According to r2SCAN, LiBiP2O7 (space group P1) has an average volume per atom of 12.8 Å^3/atom.

According to r2SCAN+rVV10, hexagonal disodium sulfide (Na₂S) (space group P6₃/mmc) has a computed band gap Eg of 2.47 eV.

According to r2SCAN+rVV10, tetragonal KAcSn₂O₆ (space group P4/mmm) has an average volume per atom of 13.6 Å^3/atom.

According to r2SCAN, hexagonal MoCoP (space group P6̄2m) has a ρ of 8.60 g/cm³, an energy relative to competing phases of 7 meV atom⁻¹, a cohesive energy (E_coh) of 5.13 eV atom⁻¹ and a total density of states (TDOS) at EF of 0.51 per eV per atom.

At the HSE06 level, orthorhombic Ba₅Hf₄Zr₂O₁₇ (space group Cmmm) shows a computed band gap Eg of 4.59 eV.

According to HSE06, tetragonal Rb₄K₂Xe₃Te₃ (space group I4/mmm) has a computed band gap Eg of 3.02 eV.

According to r2SCAN+rVV10, K4NiPdC4 (space group P-3m1) has an average volume per atom of 22.6 Å^3/atom.

At the r2SCAN level, cubic Ba₂TiReO₆ (space group Fm3̄m) shows a computed band gap Eg of 0.78 eV.

According to r2SCAN, hexagonal rhodium monogermanide (RhGe) (space group P6₃/mmc) has a ΔHf of -0.48 eV atom⁻¹. Experiment gives RhGe (Pnma) a formation enthalpy of -113.8 kJ/mol, or -0.5897 eV/atom (direct synthesis calorimetry).

According to r2SCAN, tetragonal TiNi₆Sb (space group P4/mmm) has an average volume per atom of 12.0 Å^3/atom.

At the r2SCAN level, rhombohedral NaFeS₂ (space group R3) shows a ρ of 2.25 g/cm³, an energy relative to competing phases of 67 meV atom⁻¹ and a cohesive energy (E_coh) of 3.75 eV atom⁻¹.

At the HSE06 level, rock-salt cadmium(II) sulfide shows a computed band gap Eg of 1.24 eV. As measured, CdS (greenockite, P63mc) has a band gap of 2.4 eV.

According to HSE06, cubic Ca₃SiO (space group Pm3̄m) has a computed band gap Eg of 0.44 eV. When Ca3SiO (Pnma) is measured, the band gap is 0.87 eV (powder, diffuse reflectance).

According to r2SCAN, orthorhombic bismuth metasilicate (Bi₂SiO₅) (space group Aem2) has a ΔHf of -1.97 eV atom⁻¹.

At the PBE level, BaUHg6 (space group P-6m2) shows a maximum local magnetic moment of 2.76 μB, a magnetic polarization J of 0.00 T, a magnitude of the spin polarization at the Fermi level of 0.0 % and an energy of the lowest non-ferromagnetic order relative to the ferromagnetic state of -12 meV per magnetic atom.

At the r2SCAN+rVV10 level, trigonal dysprosium oxysulfide (Dy₂O₂S) (space group P3̄m1) shows a ΔHf of -3.62 eV atom⁻¹. Experiment gives it a formation enthalpy of -1762 kJ/mol (powder, average of compiled experimental values).

At the HSEsol level, hexagonal cesium hexabromopalladate (Cs₂PdBr₆) (space group P6₃mc) shows an average volume per atom of 33.1 Å^3/atom.

At the r2SCAN level, Y2RhPt4Si3 (space group Ibam) shows a computed band gap Eg of 0.00 eV.

According to r2SCAN, Ca4FeO5 (space group R-3m) has a ρ of 3.83 g/cm³, an energy relative to competing phases of 73 meV atom⁻¹ and a cohesive energy (E_coh) of 5.52 eV atom⁻¹.

According to PBE linear response, mean field, tetragonal Co₅H (space group I4/m) (transition: Curie) has a mean-field Curie temperature from linear-response theory of 1717 K.

According to r2SCAN+rVV10, Sr2Cu3O4I2 (space group I4/mmm) has a ρ of 5.24 g/cm³, an energy relative to competing phases of 27 meV atom⁻¹ and a cohesive energy (E_coh) of 4.32 eV atom⁻¹.

According to r2SCAN, tetragonal AlGeSbO₆ (space group P4₂nm) has a bulk elastic modulus of 235 GPa.

At the r2SCAN level, orthorhombic RhBi₃ (space group Pnma) shows an average volume per atom of 27.8 Å^3/atom.

According to the RPA on formation and cohesion (on PBEsol's orbitals), SrZrO3 (space group Pnma) has a RPA cohesive energy of 6.47 eV atom⁻¹.